compound  space group  case  theory  remark  volume per atom [A^3/atom]  experimental value
Al2 Fe2 O7 Sc1  C2/c, monoclinic  -  PBE+U  -  13.0  -
W3Cr2Si3  Cmcm  -  PBE  -  13.7  -
ordered In$_{0.25}$Ga$_{0.75}$Se$_{0.5}$S$_{0.5}$  P3m1, trigonal  -  MACE-MPA-0+D3(BJ) (machine-learned potential)  -  24.9  -
Fe1 Mg1 O3  R$\bar{3}$, rhombohedral  +1% strain applied along the [0001] axis  PET-OMat-S (machine-learned potential)  -  10.5  -
ordered Sc$_{0.5}$Al$_{0.5}$N  Pna2$_1$, orthorhombic  -  r2SCAN  -  12.1  -
SiGe  Cm  +1% biaxial strain in the (001) plane  r2SCAN+rVV10  -  21.6  -
MgSnO2  Imma  -  PBE+D3(BJ)  -  16.4  -
Ga6 N5 P1  Cm, monoclinic  (001)-plane biaxial strain: +3%  GFN1-xTB (tight binding)  -  15.1  -
hexagonal close-packed Lu  -  -  PBEsol  -  27.6  volume 29.69 Å³/atom (diffraction)
Zn5S2Se3  I-4m2  +0.5% biaxial strain in the (100) plane  PBE  -  22.3  -
ordered HgS$_{0.5}$Se$_{0.5}$  P3m1, trigonal  -  PBEsol  -  27.3  -
CuInS2  P63/mmc  -  PBE  -  23.6  CuInS2 (I-42d): volume 21.04 Å³/atom (diffraction)
WMoSiN  R3m  at 1.5 GPa  SCAN  -  12.1  -
layered perovskite Sr2MoO4  I4/mmm  +2.4% uniaxial strain along [110]  PET-MAD-S 1.6 (machine-learned potential)  -  14.1  -
ordered SnSe$_{0.5}$Te$_{0.5}$  P4/mmm, tetragonal  (100)-plane biaxial strain: +0.75%  r2SCAN  -  30.2  -
LiPbSi  P63/mmc  -  PBEsol  -  20.7  -
I1 N1 Zr1  R$\bar{3}$m, rhombohedral  (0001)-plane biaxial strain: -0.5%  r2SCAN+rVV10  -  21.0  -
B2 YIr  -  -  LDA  -  18.8  volume 19.65 Å³/atom (diffraction)
Co6 In2 Mn3 Sb1  P$\bar{3}$m1, trigonal  -  PET-OMat-S (machine-learned potential)  -  13.4  -
Ba2 Cl2 N2 Si1  C2/m, monoclinic  -  LDA  -  24.1  -
Ag3 In4  I4/mmm, tetragonal  +1.5% strain applied along the [001] axis  r2SCAN  -  22.0  -
AlB3N4  Imm2  -  PET-OMat-S+D3(BJ) (machine-learned potential)  -  9.7  -
Ru2PtNi  P4/mmm  -2.4% uniaxial strain along [100]  PBE  -  13.6  -
Ga1 H2 Sc1 Te2  Pmm2, orthorhombic  -  LDA  -  17.4  -
La1 Sb3 V1  Pbcm, orthorhombic  -  PBE  -  26.0  -
Li1 Sb1 Se2  Cm, monoclinic  -  PET-OMAD-S+D3(BJ) (machine-learned potential)  -  21.7  -
YP  Fm-3m  -  PBE  -  22.8  volume 22.57 Å³/atom (diffraction)
ordered Zr$_{0.5}$Ti$_{0.5}$N  C2/m, monoclinic  -  PBE  -  11.0  -
spinel Co$_3$O$_4$  -  (001)-plane biaxial strain: +1.5%  PBE  doubtful  9.3  unstrained Co3O4 (Fd-3m): volume 9.37 Å³/atom (diffraction)
wurtzite HgSe  -  -  PBE  -  30.9  HgSe (F-43m): volume 27.98 Å³/atom (diffraction)
Ge2Si  I4/mmm  -  PET-OMat-S (machine-learned potential)  -  19.4  -
Pt1 Sn4  Ccce, orthorhombic  (001)-plane biaxial strain: +1%  PET-OMat-S (machine-learned potential)  -  25.1  unstrained Pt1 Sn4 (Ccce): volume 23.39 Å³/atom (diffraction)